HAlO2 (Pa-3)
functional: LAK
calculated minimum direct band gap: 6.659 eV

Ga3SeS2 (#12), +1.6% (010) biaxial strain, out-of-plane dimension fixed
functional: DFT-LDA
CBM effective mass: 0.15 mₑ

orthorhombic BaI2
functional: GGA-PBE
longest Ba–neighbour distance in the first coordination sphere: 3.635 angstrom

In3Te2S (#164), +0.75% equibiaxial strain in (0001)
functional: WC
calculated bandgap energy: 0.00 eV

Cd2Sn3O8 (#12)
functional: MACE-MPA-0 (machine-learned potential)
formation energy from the elements: -1.63 eV per atom

AgBi2S3Br (P21/m), +2.4% uniaxial strain along [100], other dimensions held
functional: GGA-PBEsol
strain energy per atom: 2.536 meV/atom
uniaxial tensile stress (negative in compression): 1.596 GPa

Mn3PdN (#115)
functional: GGA-PBE
atomic volume: 12.1 Å^3/atom
measured: Mn3PdN (Pm-3m): volume 12.60 Å³/atom (diffraction)

ZnGa2SiO6 (P4/mmm)
functional: GGA-PBEsol
formation energy from the elements: -1.10 eV per atom

YSc2N3 (#164), -0.8% equibiaxial strain in (0001)
functional: MACE-MPA-0+D3(BJ) (machine-learned potential)
remark: without LO-TO splitting
maximum zone-center phonon frequency (no LO-TO splitting): 654 cm^-1

ordered InP0.5As0.5 (#31)
functional: PET-OMat-S (machine-learned potential)
formation energy from the elements: -0.22 eV per atom

6H-SiC (P63mc), -2.4% biaxial strain in the (11-20) plane
functional: r2SCAN+D4
hole conductivity effective mass (directional harmonic mean): 0.563 mₑ
measured: SiC (6H, P63mc): hole mass 1 m_e (p-type, Hall measurements)

CSi3O8 (Cmmm)
functional: MACE-MPA-0 (machine-learned potential)
remark: without LO-TO splitting
maximum zone-center phonon frequency (no LO-TO splitting): 937 cm^-1

ordered In0.25Ga0.75Se (#156)
functional: DFT-LDA
atomic volume: 24.5 Å^3/atom

Rb2MnF6 (Fm-3m), +1.6% biaxial strain in the (111) plane, other dimensions held
functional: GGA-PBEsol
max. atomic spin moment ms: 2.695 μB
strain energy per atom: 0.277 meV/atom
mean in-plane normal stress in the tension-positive convention: 0.648 GPa

In5GaAs6 (#157)
functional: GGA-PBEsol
remark: without LO-TO splitting
maximum zone-center phonon frequency (no LO-TO splitting): 240 cm^-1

Sr2ZrSnO6 (#38)
functional: GGA-PBE
a-axis length: 8.243 angstrom
length of lattice vector b: 5.876 angstrom
c-axis lattice parameter: 5.879 angstrom
density ρ: 5.612 g/cc
mean nearest-neighbor separation: 2.219 angstrom
minimum pair distance r_min around Sn sites: 2.040 angstrom